tetragonal RuAl2 (space group P4/mmm, tetragonal) by PBEsol -> ρph(300 K) in the ab plane 6.385 μΩ-cm, e-ph resistivity at 300 K (I ∥ c) 12.72 μΩ-cm, λep 0.298, mean free path le of conduction electrons at 300 K 14.25 nm
hexagonal AlCu (space group P6_3/mmc, hexagonal) by PBEsol -> ρph(300 K) in the ab plane 8.726 μΩ-cm, e-ph resistivity at 300 K (I ∥ c) 7.178 μΩ-cm, λep 0.277, mean free path le of conduction electrons at 300 K 17.23 nm [lab value: AlCu (C2/m): resistivity 8.7 μΩ cm (295 K)]
CsCl-type cobalt aluminide, (001)-plane biaxial strain: -1.5%, cell clamped out of plane by PBEsol -> ρph(300 K) in the ab plane 3.609 μΩ-cm, e-ph resistivity at 300 K (I ∥ c) 3.450 μΩ-cm, λep 0.062, mean free path le of conduction electrons at 300 K 67.57 nm [lab value: unstrained CoAl (Pm-3m): resistivity 14 μΩ cm (295 K); unstrained CoAl (Pm-3m): resistivity 16.6 μΩ cm]
delta′-NbN (space group P63/mmc), at 8 GPa by PBEsol -> ρph(300 K) in the ab plane 14.18 μΩ-cm, e-ph resistivity at 300 K (I ∥ c) 11.68 μΩ-cm, λep 0.181, mean free path le of conduction electrons at 300 K 16.72 nm [lab value: NbN (Fm-3m) at ambient pressure: electron–phonon coupling constant 0.906 (by McMillan's formula); NbN (cubic, Fm-3m) at ambient pressure: resistivity 58 μΩ cm; NbN (fcc, Fm-3m) at ambient pressure: resistivity 78 μΩ cm]
tetragonal Hf2Pd (space group I4/mmm, tetragonal), using the Hf2Cu cell parameters by PBEsol -> ρph(300 K) in the ab plane 19.98 μΩ-cm, e-ph resistivity at 300 K (I ∥ c) 20.85 μΩ-cm, λep 0.477, mean free path le of conduction electrons at 300 K 7.415 nm
C15 TaV2, (001) in-plane biaxial strain of +3% by r2SCAN -> ρph(300 K) in the ab plane 108.2 μΩ-cm, e-ph resistivity at 300 K (I ∥ c) 82.95 μΩ-cm, λep 0.783, mean free path le of conduction electrons at 300 K 1.730 nm
tetragonal titanium dihydride, pressurized to 2.5 GPa by r2SCAN -> ρph(300 K) in the ab plane 21.32 μΩ-cm, e-ph resistivity at 300 K (I ∥ c) 19.78 μΩ-cm, λep 0.233, mean free path le of conduction electrons at 300 K 8.406 nm [lab value: TiH2 (Fm-3m) at ambient pressure: resistivity 71 μΩ cm (polycrystal, 298 K, AC impedance at 10 Hz)]
hexagonal ScAuGe (space group P6_3mc, hexagonal), pressurized to 10 GPa by PBEsol (remark: doubtful) -> ρph(300 K) in the ab plane 36.90 μΩ-cm, e-ph resistivity at 300 K (I ∥ c) 107.5 μΩ-cm, λep 0.358, mean free path le of conduction electrons at 300 K 45.30 nm [lab value: ScAuGe (P63mc) at ambient pressure: resistivity 60 μΩ cm (polycrystal, 300 K)]
TiMoAlC (space group P63mc) by r2SCAN -> ρph(300 K) in the ab plane 20.41 μΩ-cm, e-ph resistivity at 300 K (I ∥ c) 75.49 μΩ-cm, λep 0.343, mean free path le of conduction electrons at 300 K 6.350 nm
TiAl3-type TaGa3, (001)-plane biaxial strain: +2.4%, cell clamped out of plane by PBEsol -> ρph(300 K) in the ab plane 38.18 μΩ-cm, e-ph resistivity at 300 K (I ∥ c) 44.00 μΩ-cm, λep 0.263, mean free path le of conduction electrons at 300 K 10.52 nm
D022 NbAl3 (space group I4/mmm) by r2SCAN (remark: doubtful) -> ρph(300 K) in the ab plane 22.46 μΩ-cm, e-ph resistivity at 300 K (I ∥ c) 20.52 μΩ-cm, λep 0.067, mean free path le of conduction electrons at 300 K 49.42 nm
WTa3 (space group P4/mmm), on the lattice of WMo3 by PBEsol -> ρph(300 K) in the ab plane 6.714 μΩ-cm, e-ph resistivity at 300 K (I ∥ c) 6.840 μΩ-cm, λep 0.554, mean free path le of conduction electrons at 300 K 7.925 nm
hexagonal close-packed osmium, (0001) in-plane biaxial strain of -1.6% by r2SCAN -> ρph(300 K) in the ab plane 7.093 μΩ-cm, e-ph resistivity at 300 K (I ∥ c) 5.549 μΩ-cm, λep 0.420, mean free path le of conduction electrons at 300 K 9.140 nm [lab value: unstrained Os (P63/mmc): resistivity 8.1 μΩ cm (polycrystal, 273 K, handbook value), electron–phonon coupling constant 0.39 (by McMillan's formula); unstrained Os (hexagonal close packed, P63/mmc): resistivity 9.5 μΩ cm (293 K)]
hexagonal SrIn2 (space group P6_3/mmc, hexagonal) by PBEsol (remark: doubtful) -> ρph(300 K) in the ab plane 27.13 μΩ-cm, e-ph resistivity at 300 K (I ∥ c) 63.74 μΩ-cm, λep 0.123, mean free path le of conduction electrons at 300 K 22.98 nm
hexagonal NbC (niobium(IV) carbide) (space group P-6m2, hexagonal), using the MoC cell parameters by PBEsol -> ρph(300 K) in the ab plane 28.66 μΩ-cm, e-ph resistivity at 300 K (I ∥ c) 26.70 μΩ-cm, λep 1.077, mean free path le of conduction electrons at 300 K 2.684 nm [lab value: unstrained NbC (Fm-3m): resistivity 19 μΩ cm, electron–phonon coupling constant 0.61; unstrained NbC (cubic (A1), Fm-3m): resistivity 35 μΩ cm]
fcc copper, (001) in-plane biaxial strain of -2.4% by PBEsol -> ρph(300 K) in the ab plane 1.627 μΩ-cm, e-ph resistivity at 300 K (I ∥ c) 1.613 μΩ-cm, λep 0.117, mean free path le of conduction electrons at 300 K 41.15 nm [lab value: unstrained Cu (Fm-3m): resistivity 1.75 μΩ cm (cold-worked), electron–phonon coupling constant 0.13 (tunnelling); unstrained Cu (fcc, Fm-3m): resistivity 1.72 μΩ cm (293 K)]
fcc palladium, (001) in-plane biaxial strain of -2% by PBEsol -> ρph(300 K) in the ab plane 8.134 μΩ-cm, e-ph resistivity at 300 K (I ∥ c) 7.818 μΩ-cm, λep 0.355, mean free path le of conduction electrons at 300 K 7.360 nm [lab value: unstrained Pd (Fm-3m): resistivity 10.54 μΩ cm (293 K), resistivity 10.8 μΩ cm (293 K)]
MoP (space group P-6m2), at 8 GPa by PBEsol -> ρph(300 K) in the ab plane 10.29 μΩ-cm, e-ph resistivity at 300 K (I ∥ c) 7.462 μΩ-cm, λep 0.259, mean free path le of conduction electrons at 300 K 12.32 nm
rhombohedral HfTiC (space group R3m, rhombohedral) by r2SCAN -> ρph(300 K) in the ab plane 28.26 μΩ-cm, e-ph resistivity at 300 K (I ∥ c) 52.78 μΩ-cm, λep 0.441, mean free path le of conduction electrons at 300 K 4.319 nm
AlB2-type lutetium diboride by r2SCAN -> ρph(300 K) in the ab plane 10.14 μΩ-cm, e-ph resistivity at 300 K (I ∥ c) 10.39 μΩ-cm, λep 0.371, mean free path le of conduction electrons at 300 K 11.95 nm
hexagonal LaCu2 (space group P6/mmm, hexagonal) by PBEsol -> ρph(300 K) in the ab plane 15.56 μΩ-cm, e-ph resistivity at 300 K (I ∥ c) 26.67 μΩ-cm, λep 0.419, mean free path le of conduction electrons at 300 K 6.468 nm
HfZrC (space group R3m), on the lattice of HfTiC by r2SCAN -> ρph(300 K) in the ab plane 16.52 μΩ-cm, e-ph resistivity at 300 K (I ∥ c) 22.81 μΩ-cm, λep 0.308, mean free path le of conduction electrons at 300 K 8.462 nm
hexagonal W2VN3 (space group P-6m2, hexagonal), using the Nb2VN3 cell parameters by PBEsol (remark: doubtful) -> ρph(300 K) in the ab plane 24.51 μΩ-cm
Ti2AlC MAX phase, pressurized to 15 GPa by r2SCAN -> ρph(300 K) in the ab plane 6.971 μΩ-cm, e-ph resistivity at 300 K (I ∥ c) 24.55 μΩ-cm, λep 0.156, mean free path le of conduction electrons at 300 K 17.59 nm [lab value: Ti2AlC (P63/mmc) at ambient pressure: resistivity 22.7 μΩ cm (ceramic), resistivity 36 μΩ cm (295 K)]